DFT results

* Cs1 F2 Tl1 (space group C2/c, no. 15): r2SCAN+rVV10 ρ_calc 6.58 g/cm3, formation energy ΔEcp relative to the most competing phases 5 meV atom⁻¹, cohesion energy 3.63 eV atom⁻¹
* Au1 Pb1 Tl1 (space group Fmmm, no. 69): r2SCAN meta-GGA ρ_calc 12.88 g/cm3, formation energy ΔEcp relative to the most competing phases 20 meV atom⁻¹, cohesion energy 2.83 eV atom⁻¹, DOS(EF) 0.38 per eV per atom
* C3 Mg2 O3 Ti4 (space group P-3m1, no. 164): r2SCAN meta-GGA phonon-limited resistivity at 300 K along the most conductive direction (r2SCAN) 19.99 uOhm cm, r2SCAN electrical resistivity anisotropy ratio (max/min) 924.21, r2SCAN electron-phonon resistivity at 77 K in the Ziman approximation 1.53 uOhm cm, temperature coefficient of the phonon-limited resistivity at 300 K in r2SCAN 0.49 % per K, Drude momentum relaxation time at T = 300 K calculated with r²SCAN 17.9 fs, r2SCAN plasma frequency 3.02 eV
* O5 Ta2 (space group Cmmm, no. 65): r2SCAN meta-GGA magnetic moment per atom 0.00 μ_B/atom
* AlB2-type ZrB2, wavelength: 633, thickness: 10: PBEsol, for the best-conducting or the mean polarisation lowest plasmon energy for the most conductive or the average polarisation 20.23 eV
* MgIrCuBe (space group F-43m): r2SCAN meta-GGA ρ_calc 9.61 g/cm3, formation energy ΔEcp relative to the most competing phases 227 meV atom⁻¹, DOS(EF) 0.31 per eV per atom
* Cd1 Cs2 Se4 Ti1 (space group Imm2, no. 44): HSE06 hybrid DFT calculated band gap 2.98 eV
* Cs1 H1 Te1 (space group P4/nmm, no. 129): HSE06 hybrid DFT calculated Eg (direct) 2.69 eV
* Pt1 S1 Se1 (space group P2/m, no. 10): r2SCAN meta-GGA EPC constant λ at an n-type doping level of 0.1 electrons/atom (r2SCAN) 0.52, r2SCAN logarithmically averaged phonon energy ħω_log with 0.1 added electrons per atom 15.1 meV, superconducting critical temperature Tc at an electron doping of 0.1 per atom (anisotropic theory, r2SCAN) 2.3 K, r2SCAN superconducting transition temperature at a doping of 0.1 electrons per atom 2.3 K
* LiBiTe2 (space group P3m1): r2SCAN+rVV10 atomic volume 32.0 A^3/atom
* Cl1 Li1 O4 (space group Pnma, no. 62): r2SCAN meta-GGA atomic volume 11.8 A^3/atom [experiment: volume 11.91 Å³/atom (173 K, diffraction)]
* B3 H1 Y2 (space group R-3m, no. 166): r2SCAN meta-GGA ρ_calc 4.91 g/cm3, formation energy ΔEcp relative to the most competing phases 50 meV atom⁻¹, cohesion energy 5.48 eV atom⁻¹, DOS(EF) 0.30 per eV per atom
* K2SbF5 (space group Cmcm): r2SCAN+rVV10 min. optical phonon freq. 16 cm⁻¹, highest zone-centre vibrational frequency including the LO shift 577 cm⁻¹, combined spectral width of the hyperbolic regions 300 cm⁻¹, lowest IR-active phonon frequency 50 cm⁻¹
* Bi2 Lu1 O6 Y1 (space group R3, no. 146): r2SCAN+D4 ρ_calc 8.42 g/cm3
* Ca1 O3 Sn1 (space group R3c, no. 161): r2SCAN, of the electrons alone, at long wavelengths optical refractive index 1.975, linear birefringence 0.027
* Hf2 Os1 V3 (space group R-3m, no. 166): GGA-PBEsol logarithmic average phonon frequency ω_log 17.5 meV, twice the first moment of the Eliashberg function α²F(ω) 116 meV²
* SrZn2As2 (space group P-3m1): HSE06 hybrid DFT enthalpy of formation -0.79 eV atom⁻¹
* Ag2 P2 Si1 (space group I-42d, no. 122): r2SCAN meta-GGA enthalpy of formation -0.12 eV atom⁻¹
* scheelite-type NaReO4: HSE06 hybrid DFT calculated Eg (direct) 5.04 eV
* thortveitite-type Ca2As2O7 (space group C2/m): r2SCAN meta-GGA ion-clamped dielectric constant 2.89, lowest Γ-point optical vibrational wavenumber -59 cm⁻¹, highest zone-centre vibrational frequency including the LO shift 981 cm⁻¹
* As2 Ge1 Ru3 Zr3 (space group P-62m, no. 189): r2SCAN meta-GGA atomic volume 16.4 A^3/atom
* WRu4B7 (space group P-6m2): r2SCAN meta-GGA enthalpy of formation -0.33 eV atom⁻¹
* Y3C4Cl2 (space group C2/m): r2SCAN+rVV10 atomic volume 17.8 A^3/atom
* TlYTe2 (space group R-3m), gap: own, wavelength: 2000, thickness: 500: r2SCAN+rVV10 calculated absorption onset relative to the band gap 1.40 eV, calculated Kane energy EP of the lowest direct interband transition 0.01 eV, spread of the absorption onset energy E_onset between polarisations 0.04 eV, α at λ = 2000 nm 0.00 per μm, photovoltaic efficiency limit for an absorber thickness of 500 nm 5.2 %